Calculated properties

Task: estimate the HSE06 hybrid DFT result for scheelite-type calcium molybdenum oxide (space group I41/a, No. 88).
Answer: calculated widest gap near the Fermi level 5.065 eV and calculated gap between filled and empty levels 5.065 eV
Measurements on it find a band gap of 3.79 eV (tetragonal scheelite, powder, UV-vis diffuse reflectance).

Q: What does B3LYP give for copper-site arsenic in 3R-CuLaO2 (site fraction 1/8) (remark: doubtful)?
A: The calculated widest gap near the Fermi level is 1.859 eV.